Crystal; Symmetry; Case; Method; Remark; Result; experiment
cubic lead metastannate (PbSnO₃); Pm3̄m; at 20 GPa; CHGNet 0.3.0 (machine-learned potential); -; "Voigt–Reuss–Hill shear modulus 66.66 GPa; VRH Young's modulus 183.3 GPa; second-order elastic constant C11 400.2 GPa; second-order elastic constant C12 165.6 GPa; second-order elastic constant C44 44.80 GPa; Poisson's ratio (Hill) 0.375"; -
tetragonal Bi₄AlCdSr₂; I4̄m2; -; DFT-PBE; doubtful; lattice parameter c 21.90 Å; -
monoclinic VNb₂TaO₁₀; Pm; -1.2% uniaxial strain along [010]; DFT-PBE; -; atomic volume 14 Å³/atom; -
CaF2-type nickel disilicide; -; -; DFT-PBE; without LO-TO splitting; highest-frequency Γ mode without LO–TO splitting 314 cm^-1; -
cubic AlPtCo; F4̄3m; -; DFT (LDA); -; atomic volume 15 Å³/atom; -
monoclinic Ge₅HfN₈; Pm; -; DFT-PBE; -; atomic volume 14 Å³/atom; -
monoclinic tantalum pentoxide (Ta₂O₅); Cm; -; DFT-PBE; -; electron band mass 2.30 m_e; -
monoclinic GaInO₃; -; -; DFT-PBE; -; atomic volume 12 Å³/atom; GaInO3 (P63/mmc): volume = 11.42 Å³/atom (diffraction)
orthorhombic SnTiPb₂O₆; Pmm2; on the lattice of Ba2TiSnO6; DFT-PBE; -; "average nearest-neighbour interatomic distance 2.076 Å; mean distance d_avg of the 12 nearest atoms from the Pb site 2.951 Å"; -
WSeTe; -; sheet; HSEsol; -; calculated Eg^dir 2.020 eV; -
trigonal ZnMgO₂; P3m1; -1.5% biaxial strain in the (0001) plane; DFT (LDA); -; ε(0) 7; -
trigonal SnCd₅S₂Se₄; P3m1; -; DFT-PBE; doubtful: it includes the strain energy of another functional's geometry; formation energy per atom -0.5 eV atom⁻¹; -
2H-gallium arsenide; -; +3.6% uniaxial strain along [0001], other dimensions held; MS2; -; lowest Γ-point phonon frequency excluding acoustic modes (imaginary reported as negative) 60.43 cm^-1; -
cubic calcium monosilicide (CaSi); F4̄3m; -; MACE-MPA-0 (machine-learned potential); -; atomic volume 45 Å³/atom; CaSi (Cmcm): volume = 24.22 Å³/atom (diffraction)
SrMg2SnH8; P-3m1; -; PET-OMat-S (machine-learned potential); -; "second-order elastic constant C11 23.78 GPa; second-order elastic constant C12 22.25 GPa; second-order elastic constant C13 18.60 GPa; second-order elastic constant C33 52.83 GPa; second-order elastic constant C44 0.95 GPa"; -
tetragonal TaLuSe₄; P4̄m2; -; DFT-PBEsol; doubtful; density of states N(E) averaged over approximately EF ± 0.2 eV 0.165 states/eV per atom; -
In3GaS6; R3; -; MACE-MPA-0 (machine-learned potential); -; lowest Γ-point phonon frequency excluding acoustic modes (imaginary reported as negative) 57.52 cm^-1; -
orthorhombic Cr₇PrTbP₄; Pmn2₁; -; DFT-PBE; -; "lattice parameter a 3.854 Å; cell parameter along the b axis 9.465 Å; lattice parameter c 10.66 Å"; -
pyrochlore lanthanum dititanate; Fd3̄m; +1.5% uniaxial strain along [110]; DFT-PBE; -; "ρ 5.564 g/cm3; average nearest-neighbour interatomic distance 2.076 Å; shortest Ti–neighbor distance in the first coordination shell 1.996 Å; distance from titanium to the furthest atom in its first coordination sphere 2.031 Å; average Poisson strain -0.418 %"; unstrained La2Ti2O7 (P21): density = 5.6 g/cm³
tetragonal HZO (HfZrO₄); P4̄m2; -; AM05; -; atomic volume 11 Å³/atom; -
tetragonal NiTiSi₂; P4/mmm; -3% biaxial strain in the (001) plane; DFT-PBEsol; -; atomic volume 12 Å³/atom; -
HgZnTe2; R3m; -; Stillinger-Weber (force field); -; atomic volume 31 Å³/atom; -
SiC; R-3m; -1.6% uniaxial strain along [11-20]; HSE06@PBE; -; calculated energy gap 1.0 eV; unstrained SiC (6H, P63mc): band gap = 2.9 eV (300 K, indirect)
indium phosphide (InP); -; -3% uniaxial strain along [110], other dimensions held; Vashishta (force field); without LO-TO splitting; highest-frequency Γ mode without LO–TO splitting 344 cm^-1; InP (F-43m): highest zone-centre phonon = 304 cm⁻¹ (at room temperature, by Raman scattering, on a single crystal)